Calculations on BaSnZr2O6 (space group P4/mmm) with PBEsol (remark: without LO-TO splitting) yield a highest Γ-point phonon frequency of 748 1/cm.
With PBE, we obtain for MnP-type nickel monosilicide (space group Pnma) a cell parameter a of 5.195 Å, a b lattice parameter of 3.354 Å, a lattice parameter c of 5.628 Å, a calculated density of 5.878 g/cc, an avg. NN distance r_NN of 2.289 Å and a d_min(Si–first shell) of 2.289 Å. Measurements on it find a = 5.175, b = 3.332, c = 5.609 Å (diffraction, on the paper's own axes) and a density of 5.927 g/cm³ (X-ray).
With MACE-MPA-0 (machine-learned potential), we obtain for Rh2Cu (space group I4/mcm) (+1.5% biaxial strain in the (100) plane) an average volume per atom of 13.7 Å3/atom.
Calculations on Sr2TiRuO6 (space group I4/m) with HSE06 yield a highest spin magnetic moment among all atomic sites of 1.185 μ_B.
Calculations on Y4Fe9Ge2Si3 (space group R-3m) with PBE yield a heat of formation of -0.42 eV atom⁻¹.
Calculations on a two-dimensional structure of gallium monoselenide (+1% uniaxial strain along the shortest lattice vector) with r2SCAN yield an electron affinity χ of 3.66 eV.
With PW91, we obtain for RuTiV2O8 (space group Imm2) (remark: doubtful: it includes the strain energy of another functional's geometry) a heat of formation of -2.26 eV atom⁻¹.
With PBE, we obtain for thallium arsenic selenide (space group R3m) an average volume per atom of 31.3 Å3/atom. When it is measured, the volume is 28.50 Å³/atom (diffraction).
With optB88-vdW, we obtain for ScPb2SbO6 (space group P4/mmm) a harmonic mean of the directional hole effective masses of 0.639 mₑ.
With LDA (VWN), we obtain for LaTe (space group Fm-3m) (on the lattice of InTe) a theoretical energy gap of 0.00 eV. In the lab, unstrained LaTe (NaCl type, Fm-3m) shows a band gap of 0 eV (a metal, no gap).
With TPSS, we obtain for bismuth orthotantalate (space group I4_1/amd) (remark: doubtful: it includes the strain energy of another functional's geometry) an energy difference ΔE with respect to the Cmmm phase of -0.96 meV/atom.
With PET-MAD-S 1.6 (machine-learned potential), we obtain for CdMg4S3Se2 (space group R3m) a frequency of the lowest Γ-point optical mode (negative values denote imaginary frequencies) of 38.20 1/cm.
With PET-OMat-S (machine-learned potential), we obtain for MgAl3 (space group Cmmm) an average volume per atom of 17.8 Å3/atom.
Calculations on RbLuS2 (space group R-3m) with PBE yield a frequency of the lowest Γ-point optical mode (negative values denote imaginary frequencies) of 67.10 1/cm, a mean electronic dielectric constant ε_∞ of 4.885, a static refractive index n(0) averaged over directions of 2.210 and a birefringence n_∥ − n_⊥ relative to the optic axis of -0.239.
With r2SCAN, we obtain for Pt2Re2S7Se (space group P3m1) (remark: doubtful: it includes the strain energy of another functional's geometry) a heat of formation of -0.03 eV atom⁻¹.
Calculations on CdZnS2 (space group P3m1) (-2.4% uniaxial strain along [1-100]) with HSE06@PBE yield a theoretical energy gap of 2.38 eV.
Calculations on Pb2TiSnO6 (space group P4mm) with r2SCAN yield a harmonic mean of the directional hole effective masses of 0.684 mₑ.
Calculations on Cs4HfGeCl12 (space group R-3m) with PBEsol yield a m_e* of 1.08 mₑ.
With r²SCAN+rVV10, we obtain for WMoTe4 (space group P-6m2) a K_0 of 40 GPa.
With r2SCAN, we obtain for Ba2HfRuO6 (space group P4/mmm) (+0.8% isotropic strain within the (001) plane) (remark: not the ground state) an average volume per atom of 13.8 Å3/atom.
Calculations on Cs2RuCl6 (space group Fm-3m) (+1.5% uniaxial strain along [001]) with CHGNet 0.3.0 (machine-learned potential) yield an E(ε) − E(0) of 0.170 meV/atom and a uniaxial stress (tension positive) of 0.078 GPa.
Calculations on MnCoB8 (space group P2/m) (+3% biaxial (001) strain at constant perpendicular cell length) with PBE yield a magnetization M of 0.12 Bohr magnetons per atom.
With PBEsol, we obtain for Cs2LiSbBr6 (space group P4/mmm) (remark: doubtful: it includes the strain energy of another functional's geometry) a heat of formation of -1.40 eV atom⁻¹.
Calculations on Ge3Si5 (space group Pmm2) (+4.5% biaxial (001) strain at constant perpendicular cell length) with Tersoff (force field) (remark: without LO-TO splitting) yield a highest Γ-point phonon frequency of 452 1/cm.
Calculations on cubic calcium difluoride (+2% biaxial (001) strain at constant perpendicular cell length) with PBE yield a frequency of the lowest Γ-point optical mode (negative values denote imaginary frequencies) of 207.2 1/cm, a mean electronic dielectric constant ε_∞ of 2.231, a static refractive index n(0) averaged over directions of 1.494 and a birefringence n_∥ − n_⊥ relative to the optic axis of -0.007. As measured, CaF2 (Fm-3m) has a size of the birefringence of 0.0025 (evaporated film, from columnar microstructure, optic axis normal to film). As measured, unstrained CaF2 (Fm-3m) has an electronic permittivity of 2.04 and a refractive index of 1.4 (average value).
Calculations on TiCoCuAl (space group P4mm) with MACE-MPA-0 (machine-learned potential) (remark: doubtful: it relaxed to a cell whose proportions differ from the given one's by over 8%) yield a frequency of the lowest Γ-point optical mode (negative values denote imaginary frequencies) of 135.0 1/cm.
Calculations on GeSi3 (space group C2/m) with r2SCAN (remark: without LO-TO splitting) yield a highest Γ-point phonon frequency of 508 1/cm. Measurements on Si0.75Ge0.25 (diamond-type random alloy, Fd-3m) find a highest zone-centre phonon of 502 cm⁻¹ (film, 300 K, Raman scattering).
Calculations on GeSc2Te4 (space group Cmme) with r2SCAN (remark: doubtful: the gap is so narrow that the bands may be inverted) yield a harmonic mean of the directional hole effective masses of 0.335 mₑ.
With PET-OMat-S (machine-learned potential), we obtain for manganese monotelluride (space group P6_3/mmc) (+2.25% shear deformation between [0001] and [1-100]) (remark: doubtful: it relaxed to a cell whose proportions differ from the given one's by over 8%) an E(ε) − E(0) of 0.875 meV/atom and a shear stress of 0.507 GPa.
Calculations on DyBi2O4F (space group P4/mmm) with SevenNet-l3i5 (machine-learned potential) yield a heat of formation of -2.20 eV atom⁻¹.
Calculations on SiGe (space group P3m1) with Tersoff (force field) yield an elastic tensor component C44 of 51.36 GPa, a Poisson's ratio (Voigt–Reuss–Hill average) of 0.232, an empirical-model Hv of 8.493 GPa, an aggregate compressional wave velocity V_P of 6.405 km s⁻¹, a transverse sound velocity v_t of the polycrystalline aggregate of 3.782 km s⁻¹ and a θ_D^el of 450.3 K.
Calculations on BaPdS2 (space group Imma) with SevenNet-0 (machine-learned potential) yield a polycrystalline shear modulus in the Voigt-Reuss-Hill approximation of 18.08 GPa, a VRH-averaged elastic modulus E of 49.03 GPa, a Poisson's ratio (Voigt–Reuss–Hill average) of 0.356, an aggregate compressional wave velocity V_P of 3.827 km s⁻¹, a transverse sound velocity v_t of the polycrystalline aggregate of 1.812 km s⁻¹ and a θ_D^el of 212.8 K.